Simulation summary

C15 CaIr₂
functional: PET-OMAD-S (machine-learned potential)
volume: 17.5 Å3/atom

AgAl3 (I4/mmm)
functional: PBEsol
volume: 16.4 Å3/atom

B₂AsSb (No. 115), -1.5% biaxial strain in the (001) plane
functional: PET-OMAD-S+D3(BJ) (machine-learned potential)
volume: 14.9 Å3/atom

hexagonal tungsten carbide (No. 187)
functional: PBEsol
volume: 10.3 Å3/atom
experiment: volume 10.32 Å³/atom (diffraction)

ceria (CeO₂) (No. 225), +0.75% biaxial strain in the (001) plane
functional: PET-OMat-S+D3(BJ) (machine-learned potential)
volume: 13.5 Å3/atom
experiment: unstrained CeO2 (Fm-3m): volume 13.19 Å³/atom (295 K, diffraction)

potassium (No. 229), -1.6% biaxial strain in the (110) plane
functional: MACE-MPA-0 (machine-learned potential)
volume: 73.7 Å3/atom
experiment: unstrained K (Im-3m): volume 75.62 Å³/atom (diffraction)

3C-silicon carbide (No. 216), at 2 GPa
functional: GFN1-xTB (tight binding)
volume: 11.2 Å3/atom
experiment: SiC (F-43m) at ambient pressure: volume 10.35 Å³/atom (diffraction)

RbTlO₂ (No. 166)
functional: LDA
volume: 15.9 Å3/atom

gallium phosphide
functional: LDA
volume: 20.1 Å3/atom
experiment: volume 20.24 Å³/atom (diffraction)

cuprite (cuprous oxide), at 20 GPa
functional: MACE-MPA-0 (machine-learned potential)
volume: 11.7 Å3/atom
experiment: Cu2O (Pn-3m) at ambient pressure: volume 12.96 Å³/atom (diffraction)

TaTiC2 (P4/mmm), 1 + 1 superlattice
functional: PBEsol
volume: 10.5 Å3/atom

CdAlGaS4 (I-4)
functional: PBEsol
volume: 22.1 Å3/atom

TiWMoNi (F-43m)
functional: MACE-MPA-0 (machine-learned potential)
volume: 14.6 Å3/atom

rhombohedral perovskite potassium niobate
functional: PBE
volume: 13.4 Å3/atom
experiment: KNbO3 (P4mm): volume 12.98 Å³/atom (diffraction)

BaMg₂BiAs (No. 12)
functional: LDA
volume: 28.9 Å3/atom

B2 PdCu (No. 221), -2.4% biaxial strain in the (001) plane
functional: PBEsol
volume: 12.9 Å3/atom
experiment: unstrained PdCu (Pm-3m): volume 13.34 Å³/atom (diffraction)